DFT (r2SCAN) run on K2Mn3FeAs4 (P42/mcm) finished: formation energy per atom = -0.56 eV atom⁻¹
DFT (r2SCAN) run on BiF₆Lu (Fm3̄m, no. 225) finished: formation energy per atom = -3.40 eV atom⁻¹
DFT (r2SCAN) run on BKLi₂O₃ (Pnma, no. 62) finished: formation energy per atom = -2.33 eV atom⁻¹
hybrid DFT (HSE06) run on CaCu₂P₂Sr (Pnnm, no. 58) finished: formation energy per atom = -0.94 eV atom⁻¹
r²SCANh run on MoO₄Y (I4₁/a, no. 88) finished: formation energy per atom = -2.91 eV atom⁻¹
DFT (r2SCAN) run on TaBO4 (P4/nbm) finished: formation energy per atom = -2.63 eV atom⁻¹
DFT (r2SCAN) run on Na4Al3Si3O12(O2) (C2) finished: formation energy per atom = -2.70 eV atom⁻¹
HSE06+D3 run on CdHgSe₂ (P4̄m2, no. 115) finished: formation energy per atom = -0.48 eV atom⁻¹
hybrid DFT (HSE06) run on F₆TaTl (Fm3̄m, no. 225) finished: formation energy per atom = -3.12 eV atom⁻¹
r²SCAN+rVV10 run on PbSe (I4/m, no. 87) finished: formation energy per atom = -0.54 eV atom⁻¹; vs expt.: PbSe (Fm-3m): formation enthalpy = -99.2 kJ/mol (give or take 0.031, by oxide-melt solution calorimetry)
DFT (r2SCAN) run on Lu6FeSb2 (P-62m) finished: formation energy per atom = -0.58 eV atom⁻¹
DFT (PBE) run on Cs₂NaSe₂ (I4/mmm, no. 139) finished: formation energy per atom = -1.01 eV atom⁻¹
DFT (r2SCAN) run on Cl₂Cs₂ORb₂ (I4/mmm, no. 139) finished: formation energy per atom = -1.75 eV atom⁻¹
r²SCAN+U run on Ba2Ni3F15 (P1) finished: formation energy per atom = -2.47 eV atom⁻¹
DFT (PBE) run on hexagonal Al₄C₄Si finished: formation energy per atom = -0.07 eV atom⁻¹
DFT (r2SCAN) run on Fe₃Rh₅ (P4/mmm, no. 123) finished: formation energy per atom = -0.10 eV atom⁻¹
r²SCAN+rVV10 run on CrTlVZr (F4̄3m, no. 216) finished: formation energy per atom = -0.05 eV atom⁻¹
r²SCAN+U run on F₈FeV (P2₁, no. 4) finished: formation energy per atom = -2.72 eV atom⁻¹
r²SCAN+rVV10 run on Ho₂S₃ (C2/m, no. 12) finished: formation energy per atom = -2.36 eV atom⁻¹
DFT (r2SCAN) run on CrRb₃S₄ (Ccc2, no. 37) finished: formation energy per atom = -1.12 eV atom⁻¹
DFT (r2SCAN) run on Mg₄Ni₂O₈Pt (I4/mmm, no. 139) finished: formation energy per atom = -2.04 eV atom⁻¹
DFT (r2SCAN) run on As₁₂LaMn₄ (Im3̄, no. 204) finished: formation energy per atom = -0.34 eV atom⁻¹
r²SCAN+rVV10 run on CdGeNa₂Se₄ (Pc, no. 7) finished: formation energy per atom = -0.81 eV atom⁻¹
DFT (PBE) run on O₆Se₂Si (P2₁/c, no. 14) finished: formation energy per atom = -1.30 eV atom⁻¹